DFT results

Compound  Space group  System  Theory  Volume per atom [Å³/atom]  experiment
hexagonal Hg₂SSe  P6₃mc, #186  -  Stillinger-Weber (force field)  26.6  -
In2Ga2As3Sb  Amm2  -  GGA-PBE  28.3  -
orthorhombic HfNb₂VO₈  Cmmm, #65  -  SevenNet-l3i5 (machine-learned potential)  12.2  -
alpha-quartz SiO2  P3221  -  PBE+D3  12.3  volume = 12.55 Å³/atom (diffraction)
tetragonal Sr₂TiRuO₆  P4/mmm, #123  -1.5% uniaxial strain along [100]  GGA-PBE  12.2  -
orthorhombic Ni₂PdIn₃  Cmmm, #65  at 3 GPa  GGA-PBEsol  17.4  -
hexagonal silicon carbide (SiC)  P6̄m2, #187  -  PW91  9.4  SiC (24-layer polytype, R3m): volume = 10.37 Å³/atom (diffraction)
trigonal AlB₂N₃  P3̄m1, #164  -  rev-vdW-DF2  10.9  -
monoclinic PbCdS₂O₆  Pm, #6  -  MACE-MPA-0 (machine-learned potential)  14.8  -
tetragonal Li₅Cl₄Br  I4/mmm, #139  -  PET-OMAD-S (machine-learned potential)  17.0  -
hexagonal SnMoS₂Se₂  P6̄m2, #187  +1% biaxial strain in the (0001) plane  LDA  20.3  -
tetragonal Co₂Pd  P4/mmm, #123  -  MACE-MPA-0 (machine-learned potential)  16.2  -